First-principles data

- cubic perovskite CdCl₃Cs: HSE06+D3(BJ) computed Eg (direct) 3.717 eV [measured: CdCl3Cs (P63/mmc): optical gap 4.75 eV (optical absorption)]
- ordered Hf₀.₂₅Ti₀.₇₅Se₂ (C2/m): SCAN (remark: doubtful: it includes the strain energy of another functional's geometry) E_f -1.17 eV/atom
- MnO₄TiV (Cm): DFT-r2SCAN E_f -2.63 eV/atom
- WPt7 (Fm-3m): vdW-DF2 (remark: doubtful) near-Fermi-level density of states (DOS, window half-width ≈ 0.2 eV) 1.348 states/eV per atom